DFT results

Compound & Space group & Case & Functional & Result & measured \\
\hline
SrAl$_{2}$PbO$_{6}$ & P4/mmm & - & r²SCAN & ρ 6.888 g/cm³; mean NN distance 2.033 angstrom; unit cell dimension a 3.786 angstrom; c lattice constant 7.481 angstrom; average distance from the Pb site to its 12 nearest neighbors 2.631 angstrom & - \\
MnCo2 & P-3m1 & - & PBEsol & ρ 9.583 g/cm³; mean NN distance 2.400 angstrom; unit cell dimension a 2.414 angstrom; c lattice constant 5.933 angstrom; average distance from the Co site to its 12 nearest neighbors 2.422 angstrom & - \\
TaTiGe2 & Immm & - & PBEsol & ρ 9.727 g/cm³; mean NN distance 2.596 angstrom; unit cell dimension a 3.605 angstrom; b-axis length 4.686 angstrom; c lattice constant 7.560 angstrom; average distance from the Ta site to its 12 nearest neighbors 2.861 angstrom & - \\
defect chalcopyrite CdAl$_{2}$Te$_{4}$ & - & - & PBE & ρ 4.758 g/cm³; mean NN distance 2.690 angstrom; unit cell dimension a 6.287 angstrom; c lattice constant 11.95 angstrom; average distance from the Al site to its 4 nearest neighbors 2.660 angstrom & density 5.1 g/cm³ (defect chalcopyrite (uncertain)), a = 6.011, c = 12.21 Å (defect chalcopyrite, 298 K, structure uncertain) \\
CuAu-I AlGaAs$_{2}$ & - & - & PBE & ρ 4.328 g/cm³; mean NN distance 2.483 angstrom; unit cell dimension a 4.062 angstrom; c lattice constant 5.732 angstrom; average distance from the As site to its 4 nearest neighbors 2.486 angstrom & - \\
TaNbW$_{2}$ & C2/m & C2/m-ordered, unlike-pair fraction 67% & PBE & ρ 15.66 g/cm³; mean NN distance 2.778 angstrom; unit cell dimension a 5.623 angstrom; b-axis length 9.172 angstrom; c lattice constant 5.592 angstrom; cell angle beta (conventional cell) 109.4 ° & - \\
HfSnS$_{4}$ & P3m1 & - & PBE+D3(BJ) & ρ 5.297 g/cm³; mean NN distance 2.557 angstrom; unit cell dimension a 3.631 angstrom; c lattice constant 11.68 angstrom; average distance from the Hf site to its 6 nearest neighbors 2.543 angstrom & - \\
Ca2OF2 & Cmmm & - & r²SCAN & ρ 3.102 g/cm³; mean NN distance 2.303 angstrom; unit cell dimension a 3.549 angstrom; b-axis length 13.36 angstrom; c lattice constant 3.030 angstrom; average distance from the Ca site to its 6 nearest neighbors 2.366 angstrom & - \\
HfVO4 & Pc & - & PBEsol & ρ 7.830 g/cm³; mean NN distance 1.897 angstrom; unit cell dimension a 4.885 angstrom; b-axis length 4.851 angstrom; c lattice constant 5.287 angstrom; cell angle beta (conventional cell) 96.50 ° & - \\
W3Re & R-3m & - & LDA & ρ 20.29 g/cm³; mean NN distance 2.693 angstrom; unit cell dimension a 8.792 angstrom; c lattice constant 2.706 angstrom; average distance from the Re site to its 8 nearest neighbors 2.697 angstrom & - \\
La2ScGaO6 & P21/c & - & PBEsol & ρ 6.545 g/cm³; mean NN distance 2.081 angstrom; unit cell dimension a 5.568 angstrom; b-axis length 5.630 angstrom; c lattice constant 9.651 angstrom; cell angle beta (conventional cell) 125.0 ° & - \\
Pt$_{3}$Sb$_{2}$Se$_{2}$ & I2$_{1}$3 & - & PBE & ρ 10.78 g/cm³; mean NN distance 2.548 angstrom; unit cell dimension a 8.472 angstrom; average distance from the Sb site to its 6 nearest neighbors 2.906 angstrom & - \\
In2AlP2As & P-3m1 & - & LDA & ρ 5.674 g/cm³; mean NN distance 2.641 angstrom; unit cell dimension a 3.760 angstrom; c lattice constant 9.403 angstrom; average distance from the Al site to its 6 nearest neighbors 2.548 angstrom & - \\
Ru4Ge3Sn & R3 & - & PBE & ρ 10.00 g/cm³; mean NN distance 2.515 angstrom; unit cell dimension a 6.959 angstrom; c lattice constant 8.797 angstrom; average distance from the Sn site to its 4 nearest neighbors 2.619 angstrom & - \\
GaSiN$_{2}$ & P6$_{3}$/mmc & - & PBEsol & ρ 4.642 g/cm³; mean NN distance 1.774 angstrom; unit cell dimension a 3.088 angstrom; c lattice constant 10.90 angstrom; average distance from the Si site to its 2 nearest neighbors 1.676 angstrom & - \\
SnZn$_{2}$O$_{3}$ & P3m1 & - & PBE & ρ 5.665 g/cm³; mean NN distance 2.052 angstrom; unit cell dimension a 3.348 angstrom; c lattice constant 17.96 angstrom; average distance from the Sn site to its 4 nearest neighbors 2.368 angstrom & - \\
PtSO & R3m & - & PBE+D3(BJ) & ρ 8.002 g/cm³; mean NN distance 2.209 angstrom; unit cell dimension a 3.347 angstrom; average distance from the Pt site to its 6 nearest neighbors 2.227 angstrom & - \\
Zn$_{2}$Cl$_{3}$Br & P$\bar{6}$m2 & - & PBEsol & ρ 3.595 g/cm³; mean NN distance 2.383 angstrom; unit cell dimension a 4.199 angstrom; c lattice constant 9.589 angstrom; average distance from the Zn site to its 5 nearest neighbors 2.414 angstrom & - \\
Cs$_{2}$HfCl$_{6}$ (cesium hafnium chloride) & Fm$\bar{3}$m & - & PBE & ρ 3.529 g/cm³; mean NN distance 2.761 angstrom; unit cell dimension a 10.73 angstrom; average distance from the Hf site to its 6 nearest neighbors 2.464 angstrom & density 3.9 g/cm³ (single crystal), a = 10.299 Å (12 K, powder X-ray diffraction) \\
TaSe$_{2}$ (tantalum diselenide) & Pa$\bar{3}$ & - & LDA & ρ 9.154 g/cm³; mean NN distance 2.571 angstrom; unit cell dimension a 6.265 angstrom; average distance from the Se site to its 3 nearest neighbors 2.571 angstrom & TaSe2 (2H, P63/mmc): density 8.66 g/cm³ \\
CrFe$_{2}$CoNi$_{8}$ & P4/mmm & - & PBE & ρ 8.656 g/cm³; mean NN distance 2.487 angstrom; unit cell dimension a 3.517 angstrom; c lattice constant 10.74 angstrom; average distance from the Cr site to its 12 nearest neighbors 2.495 angstrom & - \\
AgCo$_{2}$ & P$\bar{3}$m1 & - & PBE & ρ 9.379 g/cm³; mean NN distance 2.487 angstrom; unit cell dimension a 2.658 angstrom; c lattice constant 6.533 angstrom; average distance from the Ag site to its 12 nearest neighbors 2.729 angstrom & - \\
antiperovskite Cr3GaN & Pm-3m & -1.2% biaxial strain in the (001) plane & PBE & ρ 7.262 g/cm³; mean NN distance 2.051 angstrom; minimum distance from Ga to its nearest neighbors 2.670 angstrom; maximum first-shell bond length around gallium 2.694 angstrom; ε$_{zz}$ (z normal to the (001) plane) 0.594 % & - \\
AsS & P63/mmc & - & r2SCAN+D3(BJ) & ρ 4.839 g/cm³; mean NN distance 2.670 angstrom; unit cell dimension a 3.457 angstrom; c lattice constant 7.095 angstrom; shortest As–X distance (X any atom) 2.670 angstrom & AsS (monoclinic): density 3.5 g/cm³ (298 K) \\